{"compound": "triclinic AsNaO7P2", "space_group": "P1", "system": "gap: HSE06, wavelength: 589, thickness: 500", "method": "r2SCAN with independent particles and HSE06's gap", "polarization-dependent absorption edge shift [eV]": 0.20, "absorption coefficient at 589 nm [per μm]": 0.00, "maximum theoretical power conversion efficiency (PCE) of a solar absorber layer 500 nm thick [%]": 0.0, "ε∞ (IPA)": 2.94, "Abbe value": 45.1}
{"compound": "rhombohedral HgIn2Se2", "space_group": "R-3m", "method": "r2SCAN+rVV10", "density [g/cc]": 6.33, "E_coh per atom [eV per atom]": 2.71}
{"compound": "La2TiNbO3N3", "space_group": "P21", "method": "r2SCAN with the gap of HSE06, with independent particles", "n_max at 633 nm": 3.05}
{"compound": "tetragonal B4Na2O7", "space_group": "I4_1cd", "method": "r2SCAN", "mean atomic volume [A^3/atom]": 10, "lab value": "B4Na2O7 (P-1): volume = 10.14 Å³/atom (298 K, diffraction)"}
{"compound": "FeSb2", "space_group": "Pnnm", "system": "(101) surface, no spin", "method": "PBEsol", "work function φ [eV]": 4.6}
{"compound": "cubic RuTeTi", "space_group": "F-43m", "system": "(100) surface plane", "method": "r2SCAN+rVV10", "surface energy per unit area [J/m2]": 1.9}
{"compound": "rhombohedral IrO3", "space_group": "R-3c", "system": "(10-14) surface plane", "method": "r2SCAN", "work function φ [eV]": 7.0}
{"compound": "Hf4GaSnC2", "space_group": "P-6m2", "method": "PBEsol", "density [g/cc]": 11.71, "energy above the convex hull of competing phases [meV atom⁻¹]": 5, "total density of states (TDOS) at EF [per eV per atom]": 0.27}
{"compound": "NaAgSnS3", "space_group": "Cc", "method": "r2SCAN with the gap of HSE06, with independent particles", "k_film(193 nm)": 1.16, "film refractive index at 193 nm": 2.29}
{"compound": "rhombohedral In2Pt3S2", "space_group": "R-3m", "system": "(0001) surface plane", "method": "r2SCAN", "surface energy per unit area [J/m2]": 0.5}
{"compound": "hexagonal As3Ca3Y2", "space_group": "P6_3/mcm", "method": "r2SCAN", "compression modulus [GPa]": 58}
{"compound": "rhombohedral O3PbSn", "space_group": "R-3", "method": "r2SCAN+rVV10", "shear modulus [GPa]": 28, "elastic modulus [GPa]": 71}
{"compound": "BiNbO4", "space_group": "C2/c", "method": "r2SCAN", "optical dielectric constant calculated with r2SCAN": 6.20}
{"compound": "tetragonal O4VW", "space_group": "P-42_1m", "method": "r2SCAN+U", "mean atomic volume [A^3/atom]": 11}
{"compound": "trigonal BGdO5Si", "space_group": "P3_1", "method": "r2SCAN", "ΔHf [eV per atom]": -3.2}
{"compound": "rhombohedral BPt2", "space_group": "R-3m", "system": "(02-21) surface plane", "method": "r2SCAN+rVV10", "surface energy per unit area [J/m2]": 1.8}